ZnGa2ZrN4 [I-4] by HSE06 (remark: without LO-TO splitting) -> highest zone-center phonon frequency 716 cm⁻¹
CuHg₂InTe₄ [Cm], (010) in-plane biaxial strain of +3.6% by r²SCAN (remark: without LO-TO splitting) -> highest zone-center phonon frequency 158 cm⁻¹
MgRuNiAl [F4̄3m] by PET-OMat-S (machine-learned potential) (remark: without LO-TO splitting) -> highest zone-center phonon frequency 342 cm⁻¹
ferric niobate [Pnc2] by PBEsol (remark: not the ground state; without LO-TO splitting) -> highest zone-center phonon frequency 806 cm⁻¹ [experiment: FeNbO4 (monoclinic, ordered wolframite type, P2/c): highest zone-centre phonon 818 cm⁻¹ (powder, Raman)]
Sb2SeSTe [Cc] by LDA (remark: doubtful: it relaxed to a cell whose proportions differ from the given one's by over 8%; without LO-TO splitting) -> highest zone-center phonon frequency 290 cm⁻¹
AuZn [P-6m2], on the lattice of AuAl by PBEsol (remark: without LO-TO splitting) -> highest zone-center phonon frequency 155 cm⁻¹
NaAgF₂ [R3̄m] by PET-MAD-S 1.6+D3(BJ) (machine-learned potential) (remark: without LO-TO splitting) -> highest zone-center phonon frequency 477 cm⁻¹
YMn₂SiP [I4mm] by PBEsol (remark: without LO-TO splitting) -> highest zone-center phonon frequency 400 cm⁻¹
In₃GaAl₂P₆ [Pmm2] by PET-OMAD-S (machine-learned potential) (remark: without LO-TO splitting) -> highest zone-center phonon frequency 414 cm⁻¹
Co₇Cu [Fm3̄m] by MACE-MPA-0 (machine-learned potential) (remark: without LO-TO splitting) -> highest zone-center phonon frequency 263 cm⁻¹
VPtGe [P2₁/m] by r²SCAN (remark: without LO-TO splitting) -> highest zone-center phonon frequency 316 cm⁻¹
RbLiTe [P-6m2] by PBEsol (remark: without LO-TO splitting) -> highest zone-center phonon frequency 339 cm⁻¹
Ta₃Nb₃As₃Sb₂P [C2], (001) in-plane biaxial strain of -1.5% by r²SCAN (remark: without LO-TO splitting) -> highest zone-center phonon frequency 347 cm⁻¹
CoAsO4 [C2/m], +1.2% biaxial strain in the (100) plane by r2SCAN+D3(BJ) (remark: without LO-TO splitting) -> highest zone-center phonon frequency 671 cm⁻¹
ordered Sn₀.₂₅Si₀.₇₅ [Pmmn], (010) in-plane biaxial strain of -1.5% by LDA (remark: without LO-TO splitting) -> highest zone-center phonon frequency 499 cm⁻¹
strontium tungsten oxide [I4₁/a], at the lattice parameters of BaWO₄ by r²SCAN (remark: without LO-TO splitting) -> highest zone-center phonon frequency 907 cm⁻¹ [experiment: unstrained SrWO4 (I41/a): highest zone-centre phonon 921 cm⁻¹ (room-temperature Raman scattering)]
GaAl₃As₃Sb [P3m1] by r²SCAN (remark: without LO-TO splitting) -> highest zone-center phonon frequency 377 cm⁻¹
KCu₂As₂ [I4/mmm] by r²SCAN (remark: without LO-TO splitting) -> highest zone-center phonon frequency 192 cm⁻¹
InAlGa₂Se₆ [Cm] by MACE-MPA-0+D3(BJ) (machine-learned potential) (remark: without LO-TO splitting) -> highest zone-center phonon frequency 274 cm⁻¹
CrB-type NbB [Cmcm], +1.6% biaxial strain in the (001) plane by optB88-vdW (remark: without LO-TO splitting) -> highest zone-center phonon frequency 599 cm⁻¹
anatase titanium(IV) oxide [I4₁/amd], +3% [100]/[001] shear strain by PBEsol (remark: without LO-TO splitting) -> highest zone-center phonon frequency 620 cm⁻¹ [experiment: unstrained TiO2 (anatase, I41/amd): highest zone-centre phonon 639 cm⁻¹ (powder, Raman)]
H₅NBr₂ [Imm2], at the lattice parameters of H₅NCl₂ by HSE06+D3 (remark: without LO-TO splitting) -> highest zone-center phonon frequency 3341 cm⁻¹
MoGe [P4/nmm] by PET-OMAD-S (machine-learned potential) (remark: without LO-TO splitting) -> highest zone-center phonon frequency 239 cm⁻¹
Ca₃SrNb₂O₉ [P3̄m1] by HSE06 (remark: without LO-TO splitting) -> highest zone-center phonon frequency 904 cm⁻¹
Mg2Sc6C [Fm-3m] by PBEsol (remark: without LO-TO splitting) -> highest zone-center phonon frequency 459 cm⁻¹
LiScSn₂O₆ [R3], under uniaxial strain of +1.2% in the [0001] direction by PBEsol (remark: without LO-TO splitting) -> highest zone-center phonon frequency 666 cm⁻¹
β-silver tetraiodocadmate [I4̄2m], (100) in-plane biaxial strain of -2.4% by PET-OMat-S (machine-learned potential) (remark: without LO-TO splitting) -> highest zone-center phonon frequency 137 cm⁻¹
Sc2TeSe [P-6m2] by LDA (remark: without LO-TO splitting) -> highest zone-center phonon frequency 263 cm⁻¹
K₂TeCl₄ [I4/mmm] by SevenNet-l3i5 (machine-learned potential) (remark: without LO-TO splitting) -> highest zone-center phonon frequency 277 cm⁻¹
TiNiCuAl [F-43m], +0.5% biaxial strain in the (001) plane by r²SCAN (remark: without LO-TO splitting) -> highest zone-center phonon frequency 320 cm⁻¹
W₅Ru₃ [Cmmm] by HSE06 (remark: without LO-TO splitting) -> highest zone-center phonon frequency 249 cm⁻¹
B2 iron monosilicide, (110) in-plane biaxial strain of -2% by PBEsol (remark: without LO-TO splitting) -> highest zone-center phonon frequency 390 cm⁻¹ [experiment: unstrained FeSi (cubic, P213): highest zone-centre phonon 466 cm⁻¹ (single crystal, 20 K, infrared reflectivity with Kramers-Kronig analysis)]